crystal & symmetry & system & functional & remark & theoretical band gap [eV] & observed \\
\hline
Si3C & Pmn21 & (100) surface, 6.7 Å film & r2SCAN & - & 0.21 & - \\
WMoS4 & P-6m2 & - & HSEsol & - & 1.34 & WMoS4 (alloy, P63/mmc): band gap = 1.4 eV (photoluminescence at ambient conditions) \\
MnCoF4 & - & (100) film, about 10 Å thick ({110} on the underlying tetragonal axes) & PBEsol & not the ground state & 0.00 & - \\
SnSiC2 & P3m1 & (11-20) surface, 8.4 Å film & PBE0@PBE & - & 1.68 & - \\
MgCdSe2 & P3m1 & (11-20) surface, 4.3 Å film & HSE06@PBE & - & 3.41 & - \\
trigonal InGaAlAs₃ & No. 156 & - & HSE06 & - & 0.74 & - \\
HfZr2TiO8 & I-4 & - & PBE0 & - & 5.88 & - \\
Cd2SeTe & P4/nmm & (100) surface, 6.3 Å film & PBEsol & - & 0.00 & - \\
TiGeO4 & P21/c & - & HSE06 & - & 3.22 & - \\
MgZn2S3 & Cc & (010) surface, 11.5 Å film & LDA & - & 2.60 & - \\
trigonal InGaP₂ & No. 156 & - & LAK & - & 1.50 & InGaP2 (phase not stated): band gap = 1.8 eV \\
monoclinic NaLiV₂O₆ & No. 15 & (001) facet, 10.7 Å thin film & PBEsol & - & 3.09 & - \\